Calculated properties

| formula | space group | case | measured | theory | volume [Å³ per atom] |
|---|---|---|---|---|---|
| Nb4Hf3N7 | #12 | - | - | vdW-DF-C09 | 11.1 |
| AlLa3O6 | #148 | at 9 GPa | - | PBEsol | 13.1 |
| C10H8N2S2 | #14 | at 4.5 GPa | C10H8N2S2 (P21/c) at ambient pressure: volume 10.94 Å³/atom (153 K, diffraction) | rVV10 | 8.8 |
| Ta3B4 | #71 | (001)-plane biaxial strain: +2.4% | unstrained Ta3B4 (Immm): volume 10.30 Å³/atom (diffraction) | r2SCAN | 10.7 |
| V2Pt3 | Immm | at 3 GPa | - | PET-OMAD-S (machine-learned potential) | 13.9 |
| C49 hafnium digermanide | - | uniaxial strain ε = +2% along [001] | unstrained HfGe2 (Cmcm): volume 18.03 Å³/atom (diffraction) | r2SCAN | 17.9 |
| CoFeSc4 | #123 | - | - | PBEsol | 18.2 |
| Ga2Ni2LaMg | #164 | - | - | LDA | 17.0 |
| V2Ti2C3 | #160 | (0001)-plane biaxial strain: -2% | - | PET-OMat-S (machine-learned potential) | 10.4 |
| WHfSe4 | #10 | (001)-plane biaxial strain: +1.5% | - | rVV10 | 23.6 |
| Mo2ZrSe8 | #164 | - | - | rVV10 | 29.2 |
| Ru2Ta3 | #166 | - | - | r2SCAN | 16.8 |
| C4H8N2O2Se | #2 | uniaxial strain ε = -3% along [010] | - | r2SCAN+D3(BJ) | 9.5 |
| As2SSe2 | #166 | at 2 GPa | - | HSE06+D3(BJ) | 19.9 |
| CuAg6 | #148 | - | - | EAM (force field) | 16.5 |
| HgZnMg2Te4 | #38 | - | - | r2SCAN | 32.8 |